L12 lanthanum tristannide by DFT (r2SCAN) (remark: the lattice has imaginary phonons at 295 K in one or more functionals) => lattice constant a 4.8009 Å; vs measured: a = 4.778 Å (polycrystal, powder X-ray diffraction)
Lu-doped layered hexagonal Ga₀.₇₅Sc₀.₂₅N (2.08% of cation sites, layers held flat), zero stress, one Ga₃₅Sc₁₂LuN₄₈ special quasirandom structure (SQS) by DFT (r2SCAN) (remark: not checked against measurements) => a 3.430 Å, c-axis lattice constant 4.597 Å
wurtzite AlN containing 33.3 at.% lutetium relative to total cations, (0001) epitaxial film, +2% biaxial strain, alloy modeled by one Al₃₂Lu₁₆N₄₈ SQS by DFT (PBEsol) (remark: not checked against measurements) => a 3.383 Å, c-axis lattice constant 4.973 Å
Gd-doped layered hexagonal Ga₀.₇₅Sc₀.₂₅N (12.5% of cation sites, layers held flat), zero stress, one Ga₃₀Sc₁₂Gd₆N₄₈ special quasirandom structure (SQS) by DFT (r2SCAN) (remark: not checked against measurements) => a 3.507 Å, c-axis lattice constant 4.692 Å